When unstrained Sn (I41/amd) is measured, the volume is 27.06 Å³/atom (298 K, diffraction). PBEsol predicts that β-Sn [I4₁/amd, No. 141] (uniaxial strain ε = -1.5% along [110]) has an average volume per atom of 26.7 Å^3/atom.
PBEsol gives rhombohedral Ti₂Pt₂GeSi [R3m, No. 160] (-3% (0001) biaxial strain) an average volume per atom of 16.3 Å^3/atom.
rigid-ion Morse (force field) gives tetragonal TiGeO₄ [I4̄m2, No. 119] (-2% (001) biaxial strain) an average volume per atom of 10.7 Å^3/atom.
PET-OMat-S (machine-learned potential) predicts that rhombohedral Ga₂Al₃As₄P [R3m, No. 160] has an average volume per atom of 23.1 Å^3/atom.
r2SCAN gives rhombohedral YNiAuZn [R3m, No. 160] (+0.75% (0001) biaxial strain) an average volume per atom of 18.4 Å^3/atom.
MS0 predicts that Fe2NiPd [Cmmm] has an average volume per atom of 12.3 Å^3/atom.
PBEsol gives Co2NiMgN [P4/mmm] an average volume per atom of 10.4 Å^3/atom.
HSE06+D3(BJ) gives Hf2ZrSeTe5 [P3m1] (at 2 GPa) an average volume per atom of 26.0 Å^3/atom.
r²SCAN-L predicts that tetragonal PbPtO₄ [I4₁md, No. 109] has an average volume per atom of 12.7 Å^3/atom.
LDA predicts that rhombohedral NaSbSSe [R3m, No. 160] has an average volume per atom of 23.3 Å^3/atom.
HISS+SOC predicts that rhombohedral Ag₆As₂O₆SeS [R3, No. 146] has an average volume per atom of 18.0 Å^3/atom.
PET-OMat-S (machine-learned potential) gives orthorhombic TiTaRu₂ [Cmcm, No. 63] an average volume per atom of 15.3 Å^3/atom.
MACE-MPA-0 (machine-learned potential) predicts that Cu2CaSnSSe3 [Cm] has an average volume per atom of 25.4 Å^3/atom.
PBEsol predicts that cubic NaBaAs [F4̄3m, No. 216] has an average volume per atom of 33.8 Å^3/atom.
PBEsol gives rhombohedral Li₂MgCdN₂ [R3m, No. 160] an average volume per atom of 11.3 Å^3/atom.
rVV10 predicts that TePCl [P3m1] has an average volume per atom of 25.4 Å^3/atom.
r²SCAN+SOC predicts that BaZn3Si [R3m] has an average volume per atom of 23.0 Å^3/atom.
rev-vdW-DF2 predicts that hexagonal N [P6₃/mmc, No. 194] (under 0.5 GPa pressure) has an average volume per atom of 19.3 Å^3/atom.
SevenNet-l3i5 (machine-learned potential) gives tetragonal Fe₂PdPt [I4̄m2, No. 119] an average volume per atom of 13.8 Å^3/atom.
PBEsol gives orthorhombic Mg₂GaPN₄ [Pmn2₁, No. 31] an average volume per atom of 11.0 Å^3/atom.
r²SCAN+SOC gives hexagonal Ti₆ZnAs₂ [P6̄2m, No. 189] an average volume per atom of 16.0 Å^3/atom.
HSE06 predicts that tetragonal AuBiO₄ [I4̄, No. 82] has an average volume per atom of 16.4 Å^3/atom.
r2SCAN gives monoclinic Pd₃CuAg₂O₆ [P2/m, No. 10] an average volume per atom of 12.9 Å^3/atom.
rVV10 predicts that orthorhombic GaAlS₃ [Cmc2₁, No. 36] has an average volume per atom of 20.2 Å^3/atom.
As measured, MoTe2 (P63/mmc) has a volume of 24.96 Å³/atom (diffraction). LDA gives 3R-MoTe₂ an average volume per atom of 24.2 Å^3/atom.
r2SCAN gives triclinic Zr₂Ta₅NbO₁₂ [P1, No. 1] an average volume per atom of 14.0 Å^3/atom.
Experiment gives unstrained Mg2GeO4 (Fd-3m) a volume of 10.01 Å³/atom (diffraction). GAM predicts that Mg2GeO4 [Imma] (+1% uniaxial strain along [001]) has an average volume per atom of 10.7 Å^3/atom.
PET-OMAD-S (machine-learned potential) gives AgAu2TeSe3I [Cm] (-1.5% uniaxial strain along [001]) an average volume per atom of 26.9 Å^3/atom.
HSE06 gives orthorhombic Ga₃AlP₃N [Pmm2, No. 25] an average volume per atom of 17.5 Å^3/atom.
PBEsol gives tetragonal MgAg₂SiSe₄ [I4̄2m, No. 121] (uniaxial strain ε = +3% along [001]) an average volume per atom of 24.7 Å^3/atom.
rSCAN predicts that trigonal SrLaAg₂P₂ [P3̄m1, No. 164] has an average volume per atom of 23.0 Å^3/atom.
HSE06 gives tetragonal BAl₄As₄Sb [I4̄m2, No. 119] an average volume per atom of 22.1 Å^3/atom.